r2SCAN run on In3AlNSb3 [Cm] finished: volume = 25.3 Å³ per atom
vdW-DF-cx run on Ni2W [Immm] finished: volume = 12.1 Å³ per atom
PBEsol run on AsN2SiTi4 [P-6m2], in the Ti4AuSiN2 lattice finished: resistivity ρ at 300 K = 26.9 uOhm cm
PBEsol run on GeN2Nb4P [P-6m2] finished: DOS within ~0.2 eV of EF = 0.477 states/eV per atom, G_VRH = 100.7 GPa, Hill Young's modulus EH = 262.9 GPa, stiffness matrix element C11 = 313.6 GPa, stiffness matrix element C12 = 158.4 GPa, stiffness matrix element C13 = 187.0 GPa
HSE06 run on Fe2I6Sn [C2/m] finished: effective mass of electrons = 2.68 m_0
PBEsol run on CrPb2 [I4/mmm] (remark: not the ground state) finished: min. optical phonon freq. at Γ (imag. as negative) = 49.38 1/cm
PBEsol run on AlY2Zn [P4/mmm] finished: compression modulus = 68 GPa
r2SCAN run on BeCd2SeTe2 [P3m1] (remark: doubtful) finished: lattice contribution to the c-axis thermal conductivity at 300 K = 3.784 W m⁻¹ K⁻¹
r2SCAN run on Nb4Au [I4/m] (remark: without LO-TO splitting) finished: top zone-centre optical mode = 227 1/cm
r2SCAN run on Cd2Hg2MgS6Zn [Cm], ε_biax = -3% in the (001) plane finished: min. optical phonon freq. at Γ (imag. as negative) = 15.56 1/cm
mBEEF run on Ni2O4Sn [Fd-3m] (remark: not the ground state) finished: net magnetic moment μ = 0.57 μ_B/atom
PBEsol run on Li3N [Pm-3m], +3% uniaxial strain along [001] finished: calculated minimum direct energy gap = 1.567 eV
PET-OMat-S (machine-learned potential) run on Co2NbZr2 [Immm] finished: min. optical phonon freq. at Γ (imag. as negative) = 98.21 1/cm
r2SCAN run on InO4V-V, ε_biax = +3% in the (001) plane (remark: without LO-TO splitting) finished: top zone-centre optical mode = 796 1/cm [lab value: unstrained InO4V (Cmcm): highest zone-centre phonon = 918 cm⁻¹ (Raman)]
HSE06 run on NbW [P4_2/mmc] finished: volume = 17.0 Å³ per atom
HSE06 run on Mg2SeTe3Zn2 [R3m] finished: calculated band gap Eg = 2.41 eV
PBEsol run on C2TiV [R3m] finished: Debye temperature (elastic) = 851.7 K
LDA run on AgRh2Sc [P4/mmm] finished: volume = 14.9 Å³ per atom
PBEsol run on ordered Cs0.5K0.5Br [R-3m], at 2 GPa finished: min. optical phonon freq. at Γ (imag. as negative) = 73.92 1/cm
SevenNet-0 (machine-learned potential) run on Mo2Ti3 [R-3m] finished: volume = 16.1 Å³ per atom
LDA run on In3GaAsPSb2 [Cm], -1% biaxial strain in the (001) plane finished: volume = 28.1 Å³ per atom
PBEsol run on TiMo2 [Cmcm] finished: min. optical phonon freq. at Γ (imag. as negative) = 136.0 1/cm, electron-phonon coupling parameter = 0.446, electron mean free path (EMFP) at 300 K = 6.636 nm
PBEsol run on Al5As2P2Sb [Imm2] finished: G_VRH = 38.59 GPa, Hill Young's modulus EH = 98.43 GPa, Poisson's ratio (Hill) = 0.275, hardness (Vickers, empirical estimate) = 5.827 GPa, longitudinal sound velocity vl (polycrystalline) = 6.073 km/s
PET-OMat-S (machine-learned potential) run on Ni4SbSc [F-43m] finished: volume = 13.7 Å³ per atom
HSE06 run on BaCuLa2 [P4mm] finished: stiffness matrix element C13 = 14.76 GPa, stiffness matrix element C33 = 33.96 GPa, stiffness matrix element C44 = 11.93 GPa, Poisson's ratio (Hill) = 0.276, longitudinal sound velocity vl (polycrystalline) = 2.612 km/s, polycrystalline shear wave velocity = 1.452 km/s
HSE06+D3 run on PH2F3 [Cmcm], at 2 GPa (remark: without LO-TO splitting) finished: top zone-centre optical mode = 2704 1/cm
r2SCAN run on Sr2Fe2OSe2F2 [I4/mmm], at 8 GPa (remark: without LO-TO splitting) finished: top zone-centre optical mode = 515 1/cm
rVV10 run on ordered Hf0.2Zr0.8S2 [C2/m] finished: compression modulus = 39 GPa
AM05 run on Cu2ZnSiO4 [I-4] finished: DOS within ~0.2 eV of EF = 0.554 states/eV per atom
rVV10 run on ordered Ta0.5Nb1.5Se [P4mm], (001) biaxial strain, ε∥ = +3%, ε⊥ = 0 finished: min. optical phonon freq. at Γ (imag. as negative) = 45.99 1/cm
optPBE-vdW run on Pb2S3SeSn2 [R-3m], ε_[0001] = -4.5%, uniaxial finished: ΔE vs. the undeformed cell = 8.631 meV/atom, σ (uniaxial, tension positive) = -2.117 GPa
PET-OMat-S (machine-learned potential) run on InPt6Sc [P4/mmm] finished: min. optical phonon freq. at Γ (imag. as negative) = 73.31 1/cm